Simulation summary

HISS gives the (010) face of HNiOCl (R3m, rhombohedral) (film thickness 8.1 Å) a theoretical E_gap of 4.99 eV. HSE06 predicts that the (110) face of TiTa (P4/mmm, tetragonal) (film thickness 8.2 Å) has a theoretical E_gap of 0.00 eV. HSEsol+SOC predicts that the (001) face of CoNi2Sn4 (C2/m, monoclinic) (film thickness 10.0 Å) has a theoretical E_gap of 0.00 eV. HSE06 predicts that MgCu2SiS2Se2 (Fmm2) has a theoretical E_gap of 2.40 eV. PBEsol+D3(BJ) predicts that the (110) face of strontium hexaboride (Pm-3m, cubic) (film thickness 5.9 Å) has a theoretical E_gap of 0.00 eV. Measurements on bulk SrB6 (cubic hexaboride (CaB6 type), Pm-3m) find a band gap of 1.0 eV (20 K, ARPES). optB88-vdW gives the (0001) surface of Mg4Zn3 (P63/m) (4.6 Å film) a theoretical E_gap of 0.00 eV. PBEsol gives Ag2InGaTe4 (I-42m, tetragonal) a theoretical E_gap of 0.00 eV. When AgGa0.5In0.5Te2 (alloy, I-42d) is measured, the band gap is 1.12 eV (film, 295 K, optical absorption edge). r²SCAN+D4 gives the (010) face of K2HSBr (P21/m, monoclinic) (film thickness 9.6 Å) a theoretical E_gap of 3.75 eV. PBEsol predicts that Pd3RhNi4As2P2 (I4mm, tetragonal) has a theoretical E_gap of 0.00 eV. r2SCAN gives MgY3Ir3Zn2 (Amm2, orthorhombic) a theoretical E_gap of 0.00 eV. r2SCAN gives Ni2AlP (P21/c) a theoretical E_gap of 0.00 eV. PBEsol predicts that Cr4ZnC2P (P-6m2, hexagonal) has a theoretical E_gap of 0.00 eV. HISS gives the (100) face of K5H4F (Immm, orthorhombic) (film thickness 5.9 Å) a theoretical E_gap of 3.74 eV. PBEsol predicts that the (11-20) face of vanadium aluminum carbide (R3m, rhombohedral) (film thickness 8.6 Å) has a theoretical E_gap of 0.00 eV. When bulk V2AlC (MAX phase, P63/mmc) is measured, the band gap is 0 eV (a metal, no gap). r2SCAN predicts that CaYAgAl (F-43m) has a theoretical E_gap of 0.00 eV. DD-r²SCANH predicts that Cs3KRb2S6 (Imm2) has a theoretical E_gap of 4.22 eV.